* MgCdHg2Se4 in I-42m: hybrid DFT (HSE06) computed band gap 1.09 eV
* Ba2CrSbO6 in Fm-3m, -0.75% biaxial strain in the (111) plane: PBE0 computed band gap 3.57 eV
* GaAl3N4 in R3m, at 12 GPa: DFT (r2SCAN) computed band gap 3.50 eV [observed: Al0.75Ga0.25N (alloy, wurtzite, P63mc): band gap 5.25 eV (film, 300 K, deep-UV photoluminescence)]
* Bi3SbO2Se4 in Cm: r2SCAN+D3(BJ)-ATM computed band gap 1.31 eV